First-principles data

With PBE, we obtain for Ga3In2N5 (R-3m) a bulk modulus of 184 GPa.

With PET-OMat-S (machine-learned potential), we obtain for LiZn (Pm-3m) a bulk modulus of 35 GPa.

With PBE, we obtain for TiCo2Al (P4/mmm) a bulk modulus of 172 GPa.

With PET-MAD-S 1.6 (machine-learned potential), we obtain for PbGe7 (Pmm2) a bulk modulus of 55 GPa.

Calculations on ordered In0.75Al0.25Sb (Pmm2) with r²SCAN+D3(BJ) yield a bulk modulus of 49 GPa.

With PBEsol, we obtain for BSbO4 (I41/amd) a bulk modulus of 229 GPa.

With PET-MAD-S 1.6 (machine-learned potential), we obtain for MgTl2As2 (R-3m) a bulk modulus of 45 GPa.

With PET-MAD-S 1.6 (machine-learned potential), we obtain for Hf3Nb2C5 (I4/mmm) a bulk modulus of 245 GPa.

With PET-OMat-S (machine-learned potential), we obtain for Ti2AlCu (P4mm) a bulk modulus of 115 GPa.

With EAM (force field), we obtain for CuCo2Ni (P4/mmm) a bulk modulus of 168 GPa.

With GFN1-xTB (tight binding), we obtain for ordered InP0.5As0.5 (Pm) (Pm ordered phase, 44% dissimilar pairs) a bulk modulus of 60 GPa.

Experimentally, SiC (zinc-blende (B3, 3C), F-43m) has a bulk modulus of 221 GPa (powder, 300 K, in situ synchrotron XRD). Calculations on 2H-carborundum with LDA yield a bulk modulus of 229 GPa.

When TiC (Fm-3m) is measured, the bulk modulus is 241 GPa (single crystal, 298 K). Calculations on B1 titanium monocarbide with PBE yield a bulk modulus of 258 GPa.

In the lab, ZrO2 (P21/c) shows a bulk modulus of 187 GPa (single crystal, average of single-crystal elastic constants from Brillouin scattering). Calculations on monoclinic zirconium oxide with PBE yield a bulk modulus of 188 GPa.

Calculations on Co3Pd (P-6m2) with EAM (force field) yield a bulk modulus of 178 GPa.

With PBEsol, we obtain for marcasite-type osmium diphosphide a bulk modulus of 228 GPa.

Calculations on ordered RuGe0.25Si0.75 (R3) with PET-OMat-S (machine-learned potential) yield a bulk modulus of 187 GPa.

Calculations on nickel(II) selenide (NiSe) (Fm-3m) with LDA yield a bulk modulus of 144 GPa.

With PBEsol, we obtain for ordered AlP0.5As0.5 (R3m) a bulk modulus of 79 GPa.

With SevenNet-0 (machine-learned potential), we obtain for YAl7N8 (Cmmm) a bulk modulus of 270 GPa.

With MACE-MPA-0+D3(BJ) (machine-learned potential), we obtain for Mg4GeSiO8 (F-43m) a bulk modulus of 164 GPa.

In the lab, GeO2 (P3221) shows a bulk modulus of 30.5 GPa (quartz). Calculations on α-quartz germanium oxide (P3221) with rigid-ion Morse (force field) yield a bulk modulus of 10 GPa.

With PET-OMat-S (machine-learned potential), we obtain for RuCoNi (I4mm) a bulk modulus of 188 GPa.

Calculations on Al2Ni3P (R-3m) with PET-OMat-S (machine-learned potential) yield a bulk modulus of 160 GPa.